First-principles data

Crystal & Space group & Case & Functional & Result & lab value \\
\hline
TaMoS4 & C2/m & - & PBE+D3(BJ) & length of lattice vector a 24.48 Å; lattice parameter b 3.232 Å; lattice constant c 5.605 Å; calculated density 6.230 g/cm^3; ⟨d_NN⟩ 2.421 Å; angle β between the conventional lattice vectors a and c 103.1 degrees & - \\
Sn2GeSe6 & P-31m & +2.4% biaxial strain in the (0001) plane, other dimensions held & DFT-LDA & lowest zone-centre optic mode frequency (negative when imaginary) 56.27 cm⁻¹ & - \\
ordered ZnS0.25Se0.5Te0.25 & I-4, tetragonal & uniaxial [100] strain of +1.5% & Stillinger-Weber (force field) & energy difference ΔE with respect to the unstrained lattice 1.149 meV/atom; longitudinal stress in uniaxial tension (+) or compression (−) 1.050 GPa & - \\
Cs2AgBiSb2 & P-4m2, tetragonal & - & PET-MAD-S 1.6 (machine-learned potential) & elastic constant C44 6.22 GPa; polycrystalline Poisson's ratio ν (Hill average) 0.320; polycrystalline longitudinal sound velocity 2.183 km s⁻¹; transverse sound velocity v_t of the polycrystalline aggregate 1.124 km s⁻¹; θ_D^el 109.7 K & - \\
spinel Y2CdSe4 & Fd-3m & - & GGA-PBE & V/N 29.4 A^3/atom & - \\
TaW2 & Fmmm, orthorhombic & uniaxial [001] strain of -1.2% & EAM (force field) & energy difference ΔE with respect to the unstrained lattice 2.414 meV/atom; longitudinal stress in uniaxial tension (+) or compression (−) -3.901 GPa & - \\
MoTiN2 & P4/mmm, tetragonal & keeping the ZrTiN2 lattice & RPBE & D(E) averaged from about 0.2 eV below to about 0.2 eV above E_F 0.771 states/eV per atom; ⟨v_F⟩ 4.392 10⁵ m/s & - \\
SnO2 & Cc, monoclinic & - & GGA-PBE & V/N 23.2 A^3/atom & SnO2 (P42/mnm): volume = 11.92 Å³/atom (diffraction) \\